Computed values

According to r2SCAN+U, LaMnO6Sb in #149 has a volume of 13 Å³/atom.
According to r2SCAN+D3, graphite (carbon) in #194 has a volume of 9 Å³/atom. When C (P63/mmc) is measured, the volume is 8.82 Å³/atom (diffraction).